{"compound": "aluminum arsenite (AlAsO3)", "space_group": "#62", "system": "temperature: 300", "method": "Boltzmann equation in r²SCAN", "mean κ_lat at T = 300 K obtained by solving the phonon Boltzmann equation with r2SCAN force constants [W/m-K]": 5.45, "lattice thermal conductivity along the least conductive direction at 300 K (r2SCAN) [W/m-K]": 4.99, "κ_ph anisotropy ratio (max/min, 300 K, r2SCAN-BTE)": 1.17, "mean relative phonon linewidth at 300 K (BTE, r2SCAN) [%]": 3.08, "coherence fraction κ_C/(κ_P + κ_C) at 300 K from r2SCAN BTE calculations [%]": 12.00}
{"compound": "Cd2TeS(11-20) slab", "space_group": "#160", "method": "r²SCAN+rVV10", "surface energy σ [J/m²]": 0.35}
{"compound": "Ta6SiC3", "space_group": "P21/m", "method": "DFT (r2SCAN)", "width of the photon-energy range with indefinite permittivity [eV]": 0.00, "chroma C*": 2, "L* colour parameter": 77, "a* (+ red, − green)": 1, "colour coordinate b*": 1, "smallest principal value of ħω_p [eV]": 2.25}
{"compound": "PbZrS3", "space_group": "Pnma", "method": "HSE06+D3", "calculated band gap [eV]": 1.67}
{"compound": "AcAg4Tl", "space_group": "#216", "method": "DFT (r2SCAN)", "G-modulus [GPa]": 27, "E [GPa]": 72}
{"compound": "BaS3", "space_group": "P-421m", "measured": "BaS3 (P-421m): optical gap 2.6 eV (give or take 0.1, at room temperature, from a Tauc plot of transmittance, on a polycrystalline film)", "method": "hybrid DFT (HSE06)", "calculated E_g^dir [eV]": 2.47}
{"compound": "La2FeCrO6", "space_group": "#14", "method": "r²SCAN+U", "magnetic moment per atom [Bohr magnetons per atom]": 0.00}
{"compound": "double perovskite Ca2FeWO6", "system": "gap: own, wavelength: 500, thickness: 500", "method": "r²SCAN+U with independent particles and r²SCAN+U's gap, at long wavelengths", "n(0) (IPA)": 2.26, "zero-frequency birefringence at the independent-particle level": 0.093}
{"compound": "MgCdSeS", "space_group": "#156", "system": "temperature: 300, mass of: Cd, mass: 200.6", "method": "Boltzmann equation in r²SCAN+rVV10, with Cd's mass set to 200.6", "average lattice thermal conductivity at 300 K (BTE, r2SCAN) with the atomic mass of one element changed [W/m-K]": 7.81, "lattice thermal conductivity along the most conductive direction at 300 K (BTE, r2SCAN, atomic mass of one element changed) [W/m-K]": 8.84, "lowest directional κ_L at 300 K (r2SCAN, phonon BTE, mass of one element altered) [W/m-K]": 5.77, "ratio of maximum to minimum directional lattice thermal conductivity at 300 K from the Boltzmann transport equation with r2SCAN and an altered atomic mass for one element": 1.53, "κ_lat (avg., isotopically pure, 300 K, r2SCAN-BTE, mass of one element modified) [W/m-K]": 8.10, "mean relative phonon linewidth at 300 K (BTE, r2SCAN, one element's mass changed) [%]": 1.66}
{"compound": "Sc2AsSe", "space_group": "#166", "method": "DFT (r2SCAN)", "mass density [g/cm^3]": 4.94, "decomposition energy ΔE_d (compound minus competing phases) [meV atom⁻¹]": 6, "E_coh [eV per atom]": 5.12, "D(E_F) [per eV per atom]": 0.42}
{"compound": "Zr5AlSn2(210) slab", "space_group": "#140", "method": "DFT (r2SCAN)", "surface energy σ [J/m²]": 1.72}
{"compound": "SrZn2O3", "space_group": "#36", "method": "HSE06 with spin-orbit coupling where it matters, over all directions", "electron band mass [m₀]": 0.34}
{"compound": "RbAuO2", "space_group": "Cmcm", "method": "DFT (r2SCAN)", "E_f [eV per atom]": -0.88}
{"compound": "Sr5Bi3N", "space_group": "#140", "method": "BSE on r²SCAN", "nitrogen K-edge XANES linear dichroic signal [Mb]": 0.90, "E_CBM − E_peak for the first N K-edge XANES peak (BSE) [eV]": -1.6}
{"compound": "CaAs2O6", "space_group": "#162", "method": "DFT (r2SCAN)", "magnetic moment per atom [Bohr magnetons per atom]": 0.00}
{"compound": "Fe9ZnGe2(113) slab", "space_group": "#123", "method": "DFT (r2SCAN)", "surface energy σ [J/m²]": 1.90}
{"compound": "Y2CTe", "space_group": "#166", "system": "temperature: 300, mass of: C, mass: 3.0", "method": "Boltzmann equation in r²SCAN, with C's mass set to 3", "mean relative phonon linewidth at 300 K (BTE, r2SCAN, one element's mass changed) [%]": 1.53, "share of κ_lat due to interband phonon tunnelling at 300 K (r2SCAN, Boltzmann equation, mass substitution on one element) [%]": 1.44, "relative weight of four-phonon processes in the scattering of heat-conducting phonons at 300 K after changing the mass of one atomic species (r2SCAN Boltzmann transport) [%]": 9.4, "phonon mean free path at 50% cumulative lattice thermal conductivity at 300 K (BTE, r2SCAN, one element's mass changed) [nm]": 18.3}
{"compound": "LiLaCl4", "space_group": "#88", "method": "r²SCAN+rVV10", "E_f [eV per atom]": -2.60}
{"compound": "Ca5Au4", "space_group": "P21/c", "system": "(100) surface", "method": "r²SCAN+rVV10", "surface energy σ [J/m²]": 0.79}
{"compound": "LaMnPN", "space_group": "#129", "method": "DFT (r2SCAN)", "maximum local moment m_max [μ_B]": 1.91, "J_s [T]": 0.37, "magnitude of the spin polarisation of the Fermi-level density of states [%]": 31, "energy advantage of parallel spin alignment over the best alternative arrangement [meV per magnetic atom]": 4}
{"compound": "Ge2Te3", "space_group": "#12", "method": "rev-vdW-DF2", "mass density [g/cm^3]": 5.11, "decomposition energy ΔE_d (compound minus competing phases) [meV atom⁻¹]": 132}
{"compound": "CaO3", "space_group": "#41", "system": "temperature: 300", "method": "hybrid DFT (HSE06)", "lattice thermal conductivity (LTC) along the highest-LTC direction, HSE06-BTE, 300 K [W/m-K]": 3.28, "mean lattice contribution to the thermal conductivity at 300 K with all elements monoisotopic (Boltzmann equation, HSE06) [W/m-K]": 3.15, "Γ_4ph/Γ_total of heat-carrying modes (300 K, BTE, HSE06) [%]": 38.3, "mean free path above which phonons carry half of the heat at 300 K (Boltzmann transport, HSE06) [nm]": 10.0, "HSE06 lattice thermal conductivity in the a direction at 300 K from the phonon BTE [W/m-K]": 3.07, "b-axis lattice thermal conductivity at 300 K (HSE06, phonon BTE) [W/m-K]": 3.28}
{"compound": "MoGaGe", "space_group": "#43", "method": "DFT (r2SCAN)", "calculated band gap [eV]": 0.00}
{"compound": "delafossite CuInO2", "space_group": "R-3m", "method": "hybrid DFT (HSE06)", "lattice thermal conductivity (LTC) along the highest-LTC direction, HSE06-BTE, 300 K [W/m-K]": 41.89}